First-principles data

crystal & space group & system & theory & remark & result & observed \\
\hline
MgIn2Se2Te2 & C2 & -1.2% biaxial strain in the (001) plane & hybrid DFT (HSE06) & - & cell parameter a 8.472 Å; b-axis length 11.88 Å; length of lattice vector c 6.114 Å; mass density 4.923 g cm⁻³; ⟨d$_{NN}$⟩ 2.649 Å; shortest Se–neighbor distance in the first coordination shell 2.589 Å & - \\
ordered InAs$_{0.375}$Sb$_{0.625}$ & #21 & -0.8% uniaxial strain along [100] & DFT (r2SCAN) & - & cell parameter a 3.190 Å; b-axis length 8.015 Å; length of lattice vector c 32.17 Å; mass density 7.075 g cm⁻³; ⟨d$_{NN}$⟩ 2.925 Å; shortest As–neighbor distance in the first coordination shell 2.811 Å & - \\
CaAg$_{2}$SnS$_{4}$ & #23 & - & hybrid DFT (HSE06) & - & cell parameter a 6.851 Å; b-axis length 7.224 Å; length of lattice vector c 7.891 Å; mass density 4.276 g cm⁻³; ⟨d$_{NN}$⟩ 2.465 Å & - \\
La2MnIr4As3 & P-4m2 & - & DFT-PBEsol & not the ground state & cell parameter a 4.189 Å; length of lattice vector c 10.20 Å; mass density 12.30 g cm⁻³; ⟨d$_{NN}$⟩ 2.604 Å & - \\
AlGeTaO6 & P4_2nm & - & hybrid DFT (HSE06) & - & cell parameter a 4.516 Å; length of lattice vector c 8.769 Å; mass density 6.992 g cm⁻³; ⟨d$_{NN}$⟩ 1.900 Å; shortest Ge–neighbor distance in the first coordination shell 1.878 Å; distance from Ge to its farthest first-shell neighbor 1.910 Å & - \\
chalcopyrite AIS & - & - & DFT (r2SCAN) & - & cell parameter a 5.891 Å; length of lattice vector c 11.33 Å; mass density 4.846 g cm⁻³; ⟨d$_{NN}$⟩ 2.499 Å & a = 5.828, c = 11.19 Å (chalcopyrite, 298 K, low-temperature form), density = 5 g/cm³ (chalcopyrite, low-temperature form) \\
Tl$_{2}$VSCl$_{5}$ & #107 & +2% biaxial strain in the (001) plane & hybrid DFT (HSE06) & - & cell parameter a 7.025 Å; length of lattice vector c 9.886 Å; mass density 4.554 g cm⁻³; ⟨d$_{NN}$⟩ 2.534 Å; shortest Cl–neighbor distance in the first coordination shell 2.306 Å; distance from Cl to its farthest first-shell neighbor 2.518 Å & - \\
NbCo$_{2}$Ag & #225 & - & DFT (r2SCAN) & - & cell parameter a 5.992 Å; mass density 9.837 g cm⁻³; ⟨d$_{NN}$⟩ 2.595 Å & - \\
ZrFeGa & #189 & - & DFT (r2SCAN) & - & cell parameter a 6.999 Å; length of lattice vector c 3.255 Å; mass density 7.820 g cm⁻³; ⟨d$_{NN}$⟩ 2.571 Å & - \\
InGa$_{6}$Sb$_{7}$ & #146 & - & hybrid DFT (HSE06) & - & cell parameter a 11.59 Å; length of lattice vector c 10.73 Å; mass density 5.528 g cm⁻³; ⟨d$_{NN}$⟩ 2.667 Å & - \\
ordered GdNi$_{4}$Si$_{0.5}$Ge$_{0.5}$ & #71 & - & DFT-PBEsol & - & cell parameter a 5.001 Å; b-axis length 7.874 Å; length of lattice vector c 8.184 Å; mass density 9.117 g cm⁻³; ⟨d$_{NN}$⟩ 2.431 Å & - \\
CoCuSn3 & P63mc & - & DFT (r2SCAN) & - & cell parameter a 4.198 Å; length of lattice vector c 12.65 Å; mass density 8.228 g cm⁻³; ⟨d$_{NN}$⟩ 2.593 Å & - \\
Ni$_{3}$PtAg$_{5}$ & #44 & no spin & DFT-PBEsol & - & cell parameter a 3.825 Å; b-axis length 8.243 Å; length of lattice vector c 8.217 Å; mass density 11.67 g cm⁻³; ⟨d$_{NN}$⟩ 2.578 Å & - \\
C$_{14}$H$_{14}$Cl$_{2}$N$_{2}$O$_{4}$Pt & #15 & at 3 GPa & HSE06+D3 & - & cell parameter a 13.07 Å; b-axis length 7.936 Å; length of lattice vector c 13.53 Å; mass density 2.574 g cm⁻³; ⟨d$_{NN}$⟩ 1.229 Å; shortest N–neighbor distance in the first coordination shell 1.337 Å & C14H14Cl2N2O4Pt (C2/c): a = 13.056, b = 8.203, c = 15.312 Å (single crystal, 150 K, single-crystal X-ray diffraction, on the paper's own axes) \\
Sc2PtAl4Ge2 & I4/mmm & - & DFT (r2SCAN) & - & cell parameter a 4.129 Å; length of lattice vector c 18.89 Å; mass density 5.549 g cm⁻³; ⟨d$_{NN}$⟩ 2.594 Å & - \\
In$_{4}$BiS$_{3}$ & #139 & at 6 GPa & DFT (r2SCAN) & - & cell parameter a 5.695 Å; length of lattice vector c 11.17 Å; mass density 7.008 g cm⁻³; ⟨d$_{NN}$⟩ 2.744 Å; shortest In–neighbor distance in the first coordination shell 2.645 Å; distance from In to its farthest first-shell neighbor 2.939 Å & - \\
RuCo3Ge3Si & R3 & - & DFT-PBEsol & - & cell parameter a 6.539 Å; length of lattice vector c 7.942 Å; mass density 8.874 g cm⁻³; ⟨d$_{NN}$⟩ 2.331 Å & - \\
ZrTaSe$_{2}$Te$_{2}$ & #164 & at 1 GPa & r2SCAN+D3(BJ) & - & cell parameter a 3.714 Å; length of lattice vector c 12.76 Å; mass density 7.464 g cm⁻³; ⟨d$_{NN}$⟩ 2.732 Å; shortest Ta–neighbor distance in the first coordination shell 2.788 Å; distance from Ta to its farthest first-shell neighbor 2.788 Å & - \\
K$_{2}$CuCoH$_{6}$ & #164 & - & DFT (r2SCAN) & - & cell parameter a 5.574 Å; length of lattice vector c 4.659 Å; mass density 2.738 g cm⁻³; ⟨d$_{NN}$⟩ 1.848 Å & - \\
Y$_{3}$RhAgPdGa$_{3}$ & #174 & -0.75% uniaxial strain along [11-20] & DFT (r2SCAN) & - & cell parameter a 7.348 Å; length of lattice vector c 3.829 Å; mass density 7.391 g cm⁻³; ⟨d$_{NN}$⟩ 2.757 Å; shortest Pd–neighbor distance in the first coordination shell 2.797 Å; distance from Pd to its farthest first-shell neighbor 2.903 Å & - \\
MoRh3Al2 & P4/mmm & -1.5% uniaxial strain along [001] & DFT (r2SCAN) & - & cell parameter a 2.881 Å; length of lattice vector c 9.790 Å; mass density 9.373 g cm⁻³; ⟨d$_{NN}$⟩ 2.576 Å; shortest Mo–neighbor distance in the first coordination shell 2.749 Å; distance from Mo to its farthest first-shell neighbor 2.881 Å & - \\
Co$_{2}$Hf$_{3}$Ge$_{4}$ & #12 & - & DFT-PBEsol & - & cell parameter a 9.962 Å; b-axis length 3.969 Å; length of lattice vector c 7.577 Å; mass density 11.10 g cm⁻³; ⟨d$_{NN}$⟩ 2.431 Å; conventional unit-cell parameter β 109.5 ° & - \\
GaAl3P4 & Pmm2 & +0.75% biaxial strain in the (100) plane & DFT-PBEsol & - & cell parameter a 3.848 Å; b-axis length 7.789 Å; length of lattice vector c 5.497 Å; mass density 2.767 g cm⁻³; ⟨d$_{NN}$⟩ 2.370 Å; shortest Ga–neighbor distance in the first coordination shell 2.366 Å & - \\
Pd$_{3}$InSn$_{2}$ & #187 & at 4 GPa & DFT (r2SCAN) & - & cell parameter a 5.561 Å; length of lattice vector c 4.447 Å; mass density 9.364 g cm⁻³; ⟨d$_{NN}$⟩ 2.748 Å; shortest Sn–neighbor distance in the first coordination shell 2.740 Å; distance from Sn to its farthest first-shell neighbor 2.780 Å & - \\